| formula | symmetry | system | theory | remark | result | lab value |
|---|---|---|---|---|---|---|
| Ni2RuGe | Fm-3m | - | LAK | - | average DOS within approximately ±0.2 eV of the Fermi level 1.044 states/eV per atom; Fermi velocity averaged over the Fermi surface 1.933 10⁵ m/s | - |
| PtVSSe3 | P3m1 | (0001)-plane biaxial strain: -1.6% | PBE+D3(BJ) | - | average DOS within approximately ±0.2 eV of the Fermi level 0.372 states/eV per atom; spin polarization near EF 59.24 %; largest on-site spin moment 1.190 μ_B; ΔE vs. the undeformed cell 4.464 meV/atom; average of the two in-plane principal stresses (tension taken as positive) -2.248 GPa | - |
| PbCdAu3 | P3m1 | - | r2SCAN | - | average DOS within approximately ±0.2 eV of the Fermi level 0.278 states/eV per atom | - |
| Mo2W | P-3m1 | [0001] axis strained uniaxially by +2.4% | r2SCAN | - | average DOS within approximately ±0.2 eV of the Fermi level 0.497 states/eV per atom; Fermi velocity averaged over the Fermi surface 8.073 10⁵ m/s; ΔE vs. the undeformed cell 9.067 meV/atom; σ_uniaxial (tensile > 0) 7.053 GPa | - |
| Ti3ScC4 | Cmmm | (010) in-plane biaxial strain of +3%, no out-of-plane cell relaxation | PBE | - | average DOS within approximately ±0.2 eV of the Fermi level 0.286 states/eV per atom; ΔE vs. the undeformed cell 30.47 meV/atom; average of the two in-plane principal stresses (tension taken as positive) 13.84 GPa | - |
| MnO | C2/m | - | PBE | - | average DOS within approximately ±0.2 eV of the Fermi level 0.558 states/eV per atom; spin polarization near EF 8.94 %; largest on-site spin moment 3.576 μ_B | MnO (phase not stated): ordered moment = 4.58 μB (for Mn, type-II antiferromagnetic phase) |
| MoC2 | P6_222 | - | PBEsol | - | average DOS within approximately ±0.2 eV of the Fermi level 0.357 states/eV per atom | - |
| 1T-TaSe2 | P-3m1 | - | PBE+D3(BJ) | - | average DOS within approximately ±0.2 eV of the Fermi level 0.482 states/eV per atom; Fermi velocity averaged over the Fermi surface 5.717 10⁵ m/s; GH 36.53 GPa; VRH Young's modulus 87.72 GPa; energy difference ΔE with respect to the trigonal prismatic 2H phase 10.74 meV/atom; Poisson's ratio νH in the Hill approximation 0.201 | - |
| Ag2Mg | C2/m | - | PBE | - | average DOS within approximately ±0.2 eV of the Fermi level 0.268 states/eV per atom | - |
| TaHfC2 | P-4m2 | - | PBE | - | average DOS within approximately ±0.2 eV of the Fermi level 0.327 states/eV per atom; Fermi velocity averaged over the Fermi surface 6.019 10⁵ m/s | - |
| NiMnP | P-62m | (0001)-plane biaxial strain: +0.8% | PBE+rVV10L | - | average DOS within approximately ±0.2 eV of the Fermi level 0.680 states/eV per atom; spin polarization near EF -57.01 %; largest on-site spin moment 2.436 μ_B | - |
| BiSe3 | P4/mmm | - | PBE+D3(BJ) | doubtful | average DOS within approximately ±0.2 eV of the Fermi level 0.638 states/eV per atom; Fermi velocity averaged over the Fermi surface 8.931 10⁵ m/s | - |
| Ni2Co2SiGe3 | Pm | - | r2SCAN | - | average DOS within approximately ±0.2 eV of the Fermi level 0.346 states/eV per atom | - |
| GaAl2 | I4/mmm | -0.8% uniaxial strain along [100] | PBEsol | doubtful: the k-mesh, or the interpolation on it, may be too coarse | average DOS within approximately ±0.2 eV of the Fermi level 0.344 states/eV per atom; Fermi velocity averaged over the Fermi surface 13.33 10⁵ m/s; ΔE vs. the undeformed cell 0.246 meV/atom; σ_uniaxial (tensile > 0) -0.771 GPa | - |
| ZrMoN2 | P-3m1 | +3% biaxial strain in the (11-20) plane | LDA | - | average DOS within approximately ±0.2 eV of the Fermi level 0.295 states/eV per atom; ΔE vs. the undeformed cell 37.81 meV/atom; average of the two in-plane principal stresses (tension taken as positive) 18.70 GPa | - |
| SnSeTe | - | 2D form, fixed MoSeTe cell | PBEsol | - | average DOS within approximately ±0.2 eV of the Fermi level 0.529 states/eV per atom | - |
| Cu3SbSe4 | R3m | - | revTPSS | - | average DOS within approximately ±0.2 eV of the Fermi level 0.590 states/eV per atom | - |
| α-Ta | - | - | AM05 | - | average DOS within approximately ±0.2 eV of the Fermi level 1.294 states/eV per atom; Fermi velocity averaged over the Fermi surface 6.169 10⁵ m/s; direction-averaged Drude plasma frequency 9.098 eV; direction-averaged ρλ 4.128 10⁻¹⁶ Ω m² | plasma energy = 7.2 eV (295 K, Drude fit) |
| SnSi2Ge3 | P3m1 | (0001)-plane biaxial strain: +3% | PBE | - | average DOS within approximately ±0.2 eV of the Fermi level 0.048 states/eV per atom | - |
| Pd2Si | P-62m | (0001)-plane biaxial strain: -1% | LDA | - | average DOS within approximately ±0.2 eV of the Fermi level 0.203 states/eV per atom; ΔE vs. the undeformed cell 1.198 meV/atom; average of the two in-plane principal stresses (tension taken as positive) -1.605 GPa | - |
| PdTi3Si4 | Pm | (001)-plane biaxial strain: -1% | r2SCAN | - | average DOS within approximately ±0.2 eV of the Fermi level 0.598 states/eV per atom; ΔE vs. the undeformed cell 1.616 meV/atom; average of the two in-plane principal stresses (tension taken as positive) -1.864 GPa | - |
| Al5CoW2 | P4/mmm | - | PBE | - | average DOS within approximately ±0.2 eV of the Fermi level 0.407 states/eV per atom; spin polarization near EF -56.40 %; largest on-site spin moment 1.301 μ_B | - |
| B1 YSe | - | (001)-plane biaxial strain: -2% | PBEsol | - | average DOS within approximately ±0.2 eV of the Fermi level 0.464 states/eV per atom; Fermi velocity averaged over the Fermi surface 8.772 10⁵ m/s; ΔE vs. the undeformed cell 15.16 meV/atom; average of the two in-plane principal stresses (tension taken as positive) -5.398 GPa | - |
| PtCo3Fe2 | Cmmm | - | PBEsol | - | average DOS within approximately ±0.2 eV of the Fermi level 0.864 states/eV per atom; spin polarization near EF -63.79 %; largest on-site spin moment 2.728 μ_B | - |
| MoNbSe4 | - | 2D form | vdW-DF-cx | - | average DOS within approximately ±0.2 eV of the Fermi level 0.663 states/eV per atom | - |
| NbTa5N3 | Cm | (001)-plane biaxial strain: +2% | PBEsol | - | average DOS within approximately ±0.2 eV of the Fermi level 0.378 states/eV per atom | - |
| AlNi2As | Pmc2_1 | (010)-plane biaxial strain: -2% | PBE | - | average DOS within approximately ±0.2 eV of the Fermi level 0.383 states/eV per atom; ΔE vs. the undeformed cell 6.199 meV/atom; average of the two in-plane principal stresses (tension taken as positive) -3.723 GPa | - |
| HFeS2 | Cmcm | - | LDA | doubtful | average DOS within approximately ±0.2 eV of the Fermi level 0.750 states/eV per atom | - |
| SiC | C2/c | - | optB86b-vdW | doubtful: the cells may differ in a second way, such as a distortion that only some of them made, so their differences needn't come from the stated change | average DOS within approximately ±0.2 eV of the Fermi level 0.098 states/eV per atom | - |
| Ga2SeTe2 | R-3m | - | PBE+D3(BJ) | - | average DOS within approximately ±0.2 eV of the Fermi level 0.384 states/eV per atom | - |
| Al5Ti3 | Pmmm | [100] axis strained uniaxially by -1% | PBE | - | average DOS within approximately ±0.2 eV of the Fermi level 0.574 states/eV per atom | - |
| AuO2 | Cmcm | (001) in-plane biaxial strain of +3%, no out-of-plane cell relaxation | r2SCAN+rVV10 | - | average DOS within approximately ±0.2 eV of the Fermi level 0.759 states/eV per atom | - |